With r²SCAN+D4, we obtain for chalcopyrite MgSiP2 (I-42d) an average electronic part of the relative permittivity of 7.714 and a mean long-wavelength refractive index of 2.777. When MgSiP2 (I-42d) is measured, the electronic permittivity is 7.423 (single crystal, in the basal plane, ellipsometry). Calculations on MgHgZnS3 (Imm2) with DFT (PBEsol) (remark: doubtful) yield an average electronic part of the relative permittivity of 6.349 and a mean long-wavelength refractive index of 2.520. With DFT (r2SCAN), we obtain for Sc2CuAgSe4 (Cm) (at 1.5 GPa) (remark: doubtful) an average electronic part of the relative permittivity of 9.533 and a mean long-wavelength refractive index of 3.088. With DFT (PBEsol), we obtain for NaLi5Br2I4 (Cmmm) an average electronic part of the relative permittivity of 3.931 and a mean long-wavelength refractive index of 1.983. Calculations on CsRbAsBr5 (Imm2) with BLYP yield an average electronic part of the relative permittivity of 3.002 and a mean long-wavelength refractive index of 1.733. With DFT (PBEsol), we obtain for K2Li4LaAcAs4 (C2/m) (remark: doubtful) an average electronic part of the relative permittivity of 9.389 and a mean long-wavelength refractive index of 3.064. Calculations on LiRhS2 (P-3m1) (strained +4.5% in shear between [0001] and [1-100]) with DFT (PBEsol) (remark: doubtful) yield an average electronic part of the relative permittivity of 14.65 and a mean long-wavelength refractive index of 3.828. Calculations on Be2HgZnS4 (R3m) with DFT (PBEsol) (remark: doubtful) yield an average electronic part of the relative permittivity of 6.616 and a mean long-wavelength refractive index of 2.572. Calculations on SiGeN2O (P21) with DFT (r2SCAN) yield an average electronic part of the relative permittivity of 3.484 and a mean long-wavelength refractive index of 1.867. Calculations on TeSO6 (R-3) (in the TeSeO6 lattice) with DFT (PBEsol) (remark: doubtful) yield an average electronic part of the relative permittivity of 7.862 and a mean long-wavelength refractive index of 2.804. With DFT (PBEsol), we obtain for NaAgYInI6 (R3) an average electronic part of the relative permittivity of 5.281 and a mean long-wavelength refractive index of 2.298. Calculations on Fr2Na3I3Cl2 (Cm) with DFT (r2SCAN) yield an average electronic part of the relative permittivity of 2.774 and a mean long-wavelength refractive index of 1.665. Calculations on Hf3SiO8 (I-42m) with DFT (PBEsol) yield an average electronic part of the relative permittivity of 4.742, a mean long-wavelength refractive index of 2.178 and a birefringence (n_e − n_o) of -0.067. With DFT (PBEsol), we obtain for AgGeP (R3m) (remark: doubtful) an average electronic part of the relative permittivity of 13.56 and a mean long-wavelength refractive index of 3.683. Calculations on NaNbO3 (R3m) with DFT (PBEsol) yield an average electronic part of the relative permittivity of 5.324, a mean long-wavelength refractive index of 2.307 and a birefringence (n_e − n_o) of -0.091. Calculations on Al3GaP2As2 (Amm2) (+1.6% uniaxial strain parallel to [100]) with DFT (LDA) (remark: doubtful) yield an average electronic part of the relative permittivity of 9.851 and a mean long-wavelength refractive index of 3.139. Calculations on NaLiCdTiO4 (I-4) with PBEsol+U yield an average electronic part of the relative permittivity of 3.580, a mean long-wavelength refractive index of 1.892 and a birefringence (n_e − n_o) of 0.061. With DFT (PBEsol), we obtain for SnSe2 (I-42d) (remark: doubtful: it relaxed to a cell whose proportions differ from the given one's by over 8%) an average electronic part of the relative permittivity of 8.514 and a mean long-wavelength refractive index of 2.918. When SnSe2 (P-3m1) is measured, the electronic permittivity is 9.4 (along c) and the refractive index is 3.26 (at 589 nm, middle principal value). Calculations on BaCa8P6 (R-3) with DFT (PBEsol) yield an average electronic part of the relative permittivity of 7.305 and a mean long-wavelength refractive index of 2.703. Calculations on Ba4P2FBr (P2/m) with DFT (r2SCAN) (remark: doubtful) yield an average electronic part of the relative permittivity of 5.215 and a mean long-wavelength refractive index of 2.284. Calculations on KNaS2O5 (P21/m) with DFT (r2SCAN) yield an average electronic part of the relative permittivity of 2.257 and a mean long-wavelength refractive index of 1.502. Calculations on BaSrAuSb (F-43m) with DFT (PBEsol) (remark: doubtful) yield an average electronic part of the relative permittivity of 23.33 and a mean long-wavelength refractive index of 4.830. With DFT (PBEsol), we obtain for Ag3SeF (R3) (remark: doubtful) an average electronic part of the relative permittivity of 9.736 and a mean long-wavelength refractive index of 3.120. Calculations on Cd2SbAsS4Br2 (Cm) with EV93 yield an average electronic part of the relative permittivity of 7.138 and a mean long-wavelength refractive index of 2.672.